Benchmark for C6H13Cl2NO (P-1)

### Volume
| source | value | notes |
|---|---|---|
| r²SCAN+rVV10 | 9.15 Å³/atom | calculated |
| expt. | 9.54 Å³/atom | 120 K, diffraction |